| formula | space group | case | functional | remark | result | experimental value |
|---|---|---|---|---|---|---|
| NbWGe₂Si₂ | C2/m, No. 12 | - | PET-MAD-S 1.6 (machine-learned potential) | without LO-TO splitting | highest zone-center phonon frequency 341 cm-1 | - |
| LuScIn₄S₈ | C2/m, No. 12 | -3% biaxial strain in the (010) plane | HISS | - | density of states within about 0.4 eV of the Fermi level 0.322 states/eV per atom; energy relative to the unstrained cell 10.07 meV/atom; mean in-plane stress, positive in tension -2.109 GPa | - |
| ZnBi₂TiO₆ | R3, No. 146 | - | DFT (PBEsol) | - | shear modulus (Hill average) 28.74 GPa; Young's modulus (Hill average) 78.86 GPa; elastic constant C11 207.8 GPa; elastic constant C12 127.1 GPa; elastic constant C13 47.61 GPa | - |
| RbKPb2S3 | Cm | - | WC | - | formation energy -0.77 eV/atom | - |
| BaCuSn₂Ge | I4mm, No. 107 | - | SevenNet-0 (machine-learned potential) | - | bulk modulus 50 GPa | - |
| La₂PtTe | R3̄m, No. 166 | - | DFT (r2SCAN) | - | lattice constant a 4.316 Å; lattice constant c 23.25 Å; density 7.975 g/cm³; mean distance to the nearest neighbour 3.079 Å | - |
| V2MoAu | P4/mmm | - | PET-MAD-S 1.6 (machine-learned potential) | - | volume 14.8 Å³/atom | - |
| Zn₂ScAl₃O₈ | R3̄m, No. 166 | - | SG4 | - | hole mass (harmonic mean over directions) 1.313 m_e | - |
| CuAlS₂ | P3m1, No. 156 | - | SevenNet-0 (machine-learned potential) | - | volume 18.9 Å³/atom | CuAlS2 (I-42d): volume = 18.38 Å³/atom (diffraction) |
| Cs3Rb2AuSb2 | R-3m | - | SevenNet-0+D3(BJ) (machine-learned potential) | - | elastic constant C44 1.48 GPa; Poisson's ratio (Hill average) 0.367; longitudinal speed of sound in a polycrystal 1.915 km/s; transverse speed of sound in a polycrystal 0.878 km/s; elastic Debye temperature 84.69 K | - |
| body-centered tetragonal In | - | +2% uniaxial strain along [001] | HISS | - | calculated band gap 0.00 eV | unstrained In (I4/mmm): band gap = 0 eV (a metal, no gap) |
| ScInGaN3 | P3m1 | - | PET-MAD-S 1.6 (machine-learned potential) | - | lowest optical phonon at the zone centre (negative if imaginary) 104.8 cm⁻¹; mean lattice thermal conductivity at 300 K 5.510 W/(m K); lattice thermal conductivity across the c axis at 300 K 5.589 W/(m K); lattice thermal conductivity along the c axis at 300 K 5.354 W/(m K); mean lattice thermal conductivity at 300 K with a single isotope of each element 5.520 W/(m K) | - |
| NaLiSnO₃ | C2, No. 5 | - | SevenNet-0 (machine-learned potential) | - | bulk modulus 61 GPa | - |
| PtCuAl₂ | Fm3̄m, No. 225 | - | PET-OMAD-S (machine-learned potential) | - | volume 13.6 Å³/atom | - |
| Pb₃SnS₂Se₂ | Cmmm, No. 65 | - | DFT (r2SCAN) | - | longest distance from Pb to its first shell of neighbours 3.058 Å | - |
| Co₄Nb₃V | I4/mmm, No. 139 | - | hybrid DFT (HSE06) | - | formation energy 0.31 eV/atom | - |